First-principles data

crystal, symmetry, measured, theory, volume [Å^3/atom]
Cd₃ZnAu₄, R3̄m, -, AM05, 17.4
MnP-type PtGe, Pnma, volume 16.14 Å³/atom (diffraction), SevenNet-l3i5 (machine-learned potential), 16.9
Sn₃Si₈Ge, P31m, -, MACE-MPA-0 (machine-learned potential), 24.2
CdYCsSe₃, Cmcm, "volume 30.91 Å³/atom (153 K, diffraction)", PET-OMat-S+D3(BJ) (machine-learned potential), 30.9
WS₂, P6₃/mmc, volume 17.68 Å³/atom (diffraction), PET-OMAD-S+D3(BJ) (machine-learned potential), 16.5
TiZrNbN3, Fmm2, -, revPBE, 11.1
ScInAlBP4, Cm, -, PET-OMat-S (machine-learned potential), 18.8
Sn₂Si₃CGe₄, Imm2, -, PET-OMat-S (machine-learned potential), 21.9
ZnCdBe₂Te₃Se, Cm, -, PBEsol, 24.7
Hf4Se3S5, Cm, -, PBE+D3(BJ), 22.7
CdAuSb, F4̄3m, -, PET-OMAD-S (machine-learned potential), 23.5
La3Pt3In2Ga, Amm2, -, PET-MAD-S 1.6 (machine-learned potential), 23.2
SnTiNa₄O₆, C2, -, PBEsol, 11.6
Ti12AlIn3N4, Im-3m, -, MACE-MPA-0 (machine-learned potential), 14.7
1T-SnSSe, -, -, PBE+D3(BJ), 24.0
Zn₂STe, P3m1, -, WC, 23.4
La3Rh3SnSb2, Amm2, -, PBE, 23.6
TiZrPb₂O₆, P4mm, -, MACE-MPA-0+D3(BJ) (machine-learned potential), 13.8
Al₂CaSi₂, P3̄m1, volume 21.11 Å³/atom (diffraction), MACE-MPA-0 (machine-learned potential), 21.0
TiO₂(B), C2/m, TiO2 (P42/mnm): volume 10.39 Å³/atom (diffraction), PBE, 12.2
SnNiCu₂, P2₁/m, SnNiCu2 (Fm-3m): volume 13.26 Å³/atom (diffraction), SevenNet-0 (machine-learned potential), 13.8
tetragonal LaC2, I4/mmm, volume 16.95 Å³/atom (diffraction), PBEsol, 16.5
fcc Ru, -, Ru (P63/mmc): volume 13.57 Å³/atom (diffraction), optB88-vdW, 14.0
BiPtY, F4̄3m, -, PET-OMat-S (machine-learned potential), 25.6
ScGe2InTe5, P3m1, -, rVV10, 30.3
InTe, Fm3̄m, volume 29.22 Å³/atom (diffraction), revPBE+D3(BJ), 29.1
full-Heusler Co2ZrGa, Fm-3m, -, PBEsol, 13.3
SnPbSi4C3Ge3, Cm, -, r2SCAN, 17.4
Ge₂Sb₂Te₅, Cm, -, PBE, 32.3
CdCl2-type MgCl₂, -, volume 21.88 Å³/atom (diffraction), LDA, 20.9
rock-salt CsF, Fm-3m, volume 27.11 Å³/atom (diffraction), PBE+D3(BJ), 27.7
CoNiAsP, Pmm2, -, PET-OMat-S (machine-learned potential), 13.1